Simulation summary

magnesium metagermanate(001) surface [C2/m, #12], film thickness 11.5 Å by r2SCAN → electron affinity χ 4.70 eV
GeSi2N4 [Cc, #9], Ce atom occupying a Si lattice site (Ce_{Si}) (site 2 of 2), 1 in every 8 substituted by PBEsol → cell parameter a 6.630 Å, unit-cell edge length b 9.490 Å, c 5.812 Å, ⟨dNN⟩ (dopant site, 4-fold coordination) 2.196 Å, relative variation of the volume per atom 5.967 %
SnGeSi [P3m1, #156], neutral Si-on-Sn antisite (Si_{Sn}) (next to 1 Ge and 3 Si), calculated in a cell of 36 atoms by PBE → mean radial shift ⟨Δr⟩ of the defect's first neighbours (negative if inward) -0.183 Å, maximum displacement of a host atom from its unrelaxed position 0.197 Å
nickel oxide(110) surface [Fm-3m, #225], film thickness 4.5 Å by SevenNet-l3i5 (machine-learned potential) (remark: not the ground state) → specific surface energy 2.05 J m⁻²
Cd2MgZnSe4 [Pm] by PBEsol → average volume per atom 26.2 Å3/atom
MgCdZn2S4(11-20) surface [P3m1, #156], film thickness 3.9 Å by PBEsol → calculated smallest direct gap 2.893 eV
Y3AlO6 [Cmc2_1, #36] by RPBE (remark: doubtful: it includes the strain energy of another functional's geometry) → ΔEf -3.33 eV/atom
ordered In0.5Ga0.5S [R3m, #160], 2D slab, thickness of 2 layers by HSE06@PBE → calculated electronic band gap 2.25 eV
MgGeAs2 [I-42d] by LDA → calculated electronic band gap 0.57 eV
D0a TaNi3 by r2SCAN → cell parameter a 4.211 Å, unit-cell edge length b 5.064 Å, c 4.508 Å, crystallographic density Dx 12.33 g/cm3, mean nearest-neighbour distance 2.505 Å, shortest interatomic distance 2.495 Å; vs experiment: a = 4.24, b = 5.1, c = 4.52 Å (diffraction, on the paper's own axes)
CoNi(110) surface [P4/mmm, #123], film thickness 3.5 Å by PBEsol → specific surface energy 2.78 J m⁻²
NbWMoS6 [Cm, #8], 2D slab, 1 monolayer by PBE+D3(BJ) → work function φ 5.84 eV
Bi8O8Te3Se [C2/m, #12] by PBE (remark: doubtful: it includes the strain energy of another functional's geometry) → energy of mixing ΔE_mix (reference states: Bi2O2Se and Bi2O2Te, both in space group I4/mmm) 5.269 meV atom⁻¹
ZrTiN2 [P-6m2] by PBEsol → cell parameter a 3.048 Å, c 5.255 Å
FeB-type titanium monosilicide, Sb atom occupying a Si lattice site (Sb_{Si}), 1 in every 16 substituted by PBE → density of states within about 0.4 eV of the Fermi energy 0.445 states/eV per atom
Ti2WSi3Ge3 [C2, #5] by PBEsol → ΔEf -0.46 eV/atom
Pb3C2Ge [P3m1, #156] by PBE → cell parameter a 3.982 Å, c 10.34 Å, crystallographic density Dx 8.405 g/cm3, mean nearest-neighbour distance 2.398 Å, shortest interatomic distance 2.295 Å
alpha′-Ag3In [Pm-3m, #221], Cd atom occupying an In lattice site (Cd_{In}), 1 in every 8 substituted by MACE-MPA-0 (machine-learned potential) → ΔE_sub -0.04 eV
B2AlAsSb2 [P3m1, #156], P atom occupying an As lattice site (P_{As}), 1 in every 4 substituted by LDA → calculated maximum gap around the Fermi energy 0.676 eV, calculated energy gap between occupied and unoccupied states 0.676 eV
YPtZn(110) surface [I4mm, #107], film thickness 12.4 Å by PBEsol → work function φ 3.61 eV
α-copper indium diselenide(110) surface, film thickness 6.1 Å by PBEsol → specific surface energy 0.39 J m⁻²
HfTa2C3(10-10) surface [P-3m1, #164], film thickness 5.5 Å by PBE (remark: doubtful: it includes the strain energy of another functional's geometry) → specific surface energy 3.87 J m⁻²
InGa2Al2As5 [Cm, #8], S atom occupying an As lattice site (S_{As}) (next to 3 Ga and 1 In), 1 in every 15 substituted by LDA (remark: doubtful: it includes the strain energy of another functional's geometry) → ΔE_sub 0.09 eV
Hf5TiN6 [P-3m1, #164], Zr atom occupying a Hf lattice site (Zr_{Hf}) (site 2 of 3), 1 in every 20 substituted by PBE → density of states within about 0.4 eV of the Fermi energy 0.327 states/eV per atom
SnSi2Ge3(010) surface [Imm2, #44], 18.2-Å-thick slab passivated with hydrogen by HSE06 → calculated electronic band gap 1.07 eV
Mg2CdSnZn4O8 [P1, #1] by PBEsol → ΔEf -1.65 eV/atom
ZrSeTe [P3m1, #156], 2D slab, thickness of 4 layers by BLYP (remark: doubtful) → work function φ 4.62 eV
W2AlN [P63/mmc], (10-10) surface, 9.8 Å film by r2SCAN → work function φ 4.50 eV
BaSrCa8 [P4/m], neutral H interstitial, 30-atom cell by PBEsol → maximum displacement of a host atom from its unrelaxed position 0.081 Å
Co3NiAl4 [Im-3m, #229] by LDA → density of states within about 0.4 eV of the Fermi energy 0.542 states/eV per atom, largest local magnetic moment (spin contribution) 0.001 μB
WMoSi4 [Cmmm], (100) surface, 4.6 Å film by PBEsol → work function φ 4.39 eV
AlB2N3 [P3m1, #156] by PET-MAD-S 1.6 (machine-learned potential) → ΔEf -1.11 eV/atom